Simulation summary

ZrGeO4 (Cmmm) / rigid-ion Morse (force field) / V/N: 11.1 Å^3/atom [measured: ZrGeO4 (I41/a): volume = 10.41 Å³/atom (diffraction)]